Computed values

| compound | symmetry | system | method | calculated lowest direct bandgap [eV] | expt. |
|---|---|---|---|---|---|
| SrLaAgSTe2 | Cmcm | (010) surface, 14.4 Å film | hybrid DFT (HSE06) | 1.766 | - |
| Ga2Al2AsSb3 | Cm | (010) surface, 4.3 Å film | DFT (r2SCAN) | 1.770 | - |
| ordered Cd$_{0.4}$Zn$_{0.6}$S$_{0.8}$Se$_{0.2}$ (100) | Imm2 | slab thickness = 3.9 Å | HISS | 3.732 | - |
| indium monotelluride (101) | I4/mcm | slab thickness = 8.1 Å | DFT-PBEsol | 0.535 | bulk InTe (I4/mcm): band gap = 0.22 eV (polycrystal, optical absorption) |
| Al3 As1 B1 P3 (100) | Pmm2 | slab thickness = 9.2 Å | N12-SX | 1.428 | - |
| Ag1 Cs1 S3 Te1 | P2$_1$/c | - | DFT (LDA) | 1.448 | - |
| Bi1 Ga2 O8 Sb1 | Cmmm | - | HSEsol | 1.542 | - |
| MgCu2SiS4 | I-42m | - | hybrid DFT (HSE06) | 2.958 | MgCu2SiS4 (Pmn21): optical gap = 3.2 eV (at an unstated temperature, by diffuse reflectance) |
| Al1 H6 Li1 Rb2 | Fm$\bar{3}$m | - | HISS | 4.311 | - |
| AuAsO4 | I-4 | - | HSEsol+SOC | 3.833 | - |
| K1 P3 Zn4 | R$\bar{3}$m | - | DFT-PBEsol | 0.440 | - |
| 4H-germanium (10$\bar{1}$1) | - | H-terminated 10.9 Å slab | hybrid DFT (HSE06) | 1.556 | - |